In the lab, unstrained Ir3Ta (Pm-3m) shows a volume of 14.70 Å³/atom (diffraction). CHGNet 0.3.0 (machine-learned potential) predicts that Cu3Au-type Ir$_{3}$Ta (+1.5% (001) biaxial strain) has a volume of 15.2 Å³ per atom.
MS2 predicts that B20 cobalt monogermanide has a volume of 11.9 Å³ per atom.
As measured, Sc3RuC4 (Immm) has a volume of 11.51 Å³/atom (293 K, diffraction). LDA predicts that Sc3RuC4 (Immm) has a volume of 11.0 Å³ per atom.
MACE-MPA-0+D3(BJ) (machine-learned potential) gives ordered W$_{0.25}$Mo$_{0.75}$S$_{1.75}$Te$_{0.25}$ (P3m1, #156) (-2% (0001) biaxial strain) a volume of 17.8 Å³ per atom.
PBE predicts that the calcium magnesium hydride CaMgH$_{4}$ (P2$_{1}$/m, #11) (-0.75% (010) biaxial strain) has a volume of 10.6 Å³ per atom.
PBEsol gives the chromium aluminum boride CrAlB$_{3}$ (Cm, #8) (-2% (001) biaxial strain) a volume of 8.7 Å³ per atom.
SevenNet-l3i5 (machine-learned potential) gives the scandium zinc indium oxide ScZnInO$_{4}$ (R3m, #160) a volume of 13.1 Å³ per atom.
Measurements on CeNiSn (Pnma) find a volume of 21.77 Å³/atom (diffraction). PET-OMat-S (machine-learned potential) predicts that intermetallic CeNiSn (Pnma, #62) (Pnma starting geometry) has a volume of 21.4 Å³ per atom.
SevenNet-l3i5 (machine-learned potential) gives ordered Zr$_{0.5}$Hf$_{0.25}$Ti$_{0.25}$O$_{2}$ (P1, #1) (-0.5% (100) biaxial strain) a volume of 11.6 Å³ per atom.
PET-OMat-S (machine-learned potential) predicts that the indium scandium aluminum nitride In$_{4}$ScAlN$_{6}$ (P3m1, #156) (5 GPa) has a volume of 14.4 Å³ per atom.
Measurements on BaSi2 (P6/mmm) find a volume of 26.87 Å³/atom (diffraction). PBEsol predicts that BaSi2 (P6/mmm) has a volume of 24.4 Å³ per atom.
Measurements on CuGa2 (P4/mmm) find a volume of 15.59 Å³/atom (diffraction). LDA predicts that θ-CuGa2 (P4/mmm) has a volume of 14.7 Å³ per atom.